Computed values

## LaSO (space group #64)
PBEsol results
theoretical bandgap energy: 1.37 eV
measured: band gap = 2.56 eV (powder, diffuse reflectance)

## WO2 (space group P63/mmc), neutral O vacancy, 24-atom cell
rev-vdW-DF2 results
theoretical largest energy gap near the Fermi level: 0.481 eV
theoretical occupied-unoccupied gap: 0.481 eV

## GeSi2 (space group #156), neutral Si on the Ge site (site 2 of 4), 36-atom supercell, Si-rich conditions
PET-OMAD-S (machine-learned potential) results
defect formation energy: 0.00 eV

## ordered Ge0.1Si0.9 (space group #8), P atom occupying a Si lattice site (site 1 of 5), substitution level 1/27
GFN1-xTB (tight binding) results
theoretical largest energy gap near the Fermi level: 0.557 eV
theoretical occupied-unoccupied gap: 0.000 eV

## In2SeS (space group P-3m1), sheet, 2 layers
rSCAN results
ionization energy: 6.27 eV

## (10-10)-oriented 2H-AlP surface, 16.7 Å thick
r2SCAN results
conduction band minimum below the vacuum level: 3.81 eV

## (0 0 1)-oriented C54-TiSi2 surface, 10.7 Å thick
PBE results
surface energy per unit area: 1.90 J m-2

## LuInAl2O6 (space group R3)
PBEsol results
volume: 10.2 Å3/atom